zirconium orthogermanate (space group I41/a), +1.5% (001) biaxial strain
functional: TPSS
calculated E_g: 4.02 eV

ZrZnSb2 (space group Amm2), constrained to the ZrAlSb2 lattice
functional: DFT-PBEsol
calculated E_g: 0.00 eV

Ca4Bi6O13 (space group Amm2)
functional: HISS
calculated E_g: 3.40 eV
experiment: band gap 2.82 eV (powder, diffuse reflectance)

TiIrGeSi (space group Cmmm), on the lattice of RuIrGeSi
functional: r2SCAN+SOC
calculated E_g: 0.00 eV

SrCoO6Br (space group P312), +1% axial strain along [0001] at fixed cross-section
functional: DFT-r2SCAN
calculated E_g: 1.31 eV

BaSi6N8O (space group Imm2), -3.6% (001) biaxial strain
functional: DFT-HSE06
calculated E_g: 5.58 eV

Ga4N3As (space group Cm)
functional: vdW-DF3-opt2
calculated E_g: 0.00 eV

ordered Mg0.5Zn0.5O (space group Pmc21)
functional: DFT-HSE06
calculated E_g: 3.84 eV
experiment: Mg0.5Zn0.5O (alloy): band gap 4.5 eV (film)